Computed values

Calculations on CrNi₄ (space group I4/m, No. 87) with MACE-MPA-0 (machine-learned potential) (remark: without LO-TO splitting) yield a highest phonon wavenumber at q = 0 (without LO–TO splitting) of 247 cm^-1.

With DD-RSH-CAM, we obtain for Hf₃SiO₈ (space group I4̄2m, No. 121) a theoretical band gap of 7.51 eV.

With SOGGA, we obtain for In₂SnPb (space group I4̄m2, No. 119) (+2% uniaxial strain along [010]) a cell volume per atom of 26.7 A^3/atom.

Measurements on Zr3Sn (Pm-3n) find a volume of 22.31 Å³/atom (diffraction). Calculations on Zr₃Sn (space group Pm3̄m, No. 221) with PBEsol yield a cell volume per atom of 21.5 A^3/atom.

With PBEsol, we obtain for AgHg₂Cu₃ (space group P3̄m1, No. 164) a wavenumber of the lowest-lying optical phonon at the Brillouin zone centre (negative if imaginary) of 55.51 cm^-1.

As measured, Rb2SnCl6 (Fm-3m) has a refractive index of 1.658 (at 589 nm). Calculations on vacancy-ordered double perovskite Rb₂SnCl₆ with PBEsol yield a wavenumber of the lowest-lying optical phonon at the Brillouin zone centre (negative if imaginary) of 18.03 cm^-1, an ε_∞ (isotropic average) of 2.962, an orientationally averaged refractive index in the long-wavelength limit of 1.721 and an optical birefringence (extraordinary minus ordinary) of 0.000.

With MACE-MPA-0 (machine-learned potential), we obtain for BaAl₂ZrO₆ (space group P3̄m1, No. 164) a wavenumber of the lowest-lying optical phonon at the Brillouin zone centre (negative if imaginary) of 69.20 cm^-1.

As measured, FePt2Ni (ferronickelplatinum, P4/mmm) has a density of 15.39 g/cm³ (calculated from X-ray cell). With PBEsol, we obtain for FePt₂Ni (space group C2/m, No. 12) a lattice parameter along the a axis of 5.376 Å, a unit-cell parameter b of 7.275 Å, a c lattice constant of 2.694 Å, a theoretical density of 15.90 g/cc, a mean NN distance of 2.632 Å and an average distance between Ni and its 12 nearest neighbours of 2.652 Å.

With r2SCAN, we obtain for Ba₄MgAl (space group P4/mmm, No. 123) (remark: without LO-TO splitting) a highest phonon wavenumber at q = 0 (without LO–TO splitting) of 164 cm^-1.

With LDA, we obtain for Sc₃Cu₂Al (space group P4/mmm, No. 123) a density of states within about 0.4 eV of the Fermi energy of 0.787 states/eV per atom.

With r2SCAN, we obtain for In₂Ga₃As₃Bi₂ (space group R3m, No. 160) a density of states within about 0.2 eV of the Fermi energy of 0.105 states/eV per atom.

Calculations on ZrTiSe2Te2 (space group P3m1) with PBEsol+DMFT yield a largest paramagnetic-state d-shell local moment at long times of 0.105 μ_B, a max. instantaneous d moment of 1.496 μ_B and a mass enhancement m*/m of 1.099.